First-principles data

Compound & Symmetry & Case & Method & Maximum spin magnetic moment on a single atom [μB] & observed \\
\hline
monoclinic Au2Co2TeO6 & C2/m & - & LDA+U & 2.616 & - \\
trigonal sodium chromium disulfide & P-3m1 & fixed NaCrSe2 cell & HSE06 & 3.077 & unstrained NaCrS2 (O3-type layered, rhombohedral, R-3m): ordered moment 3 μB (for Cr, quoted experimental value) \\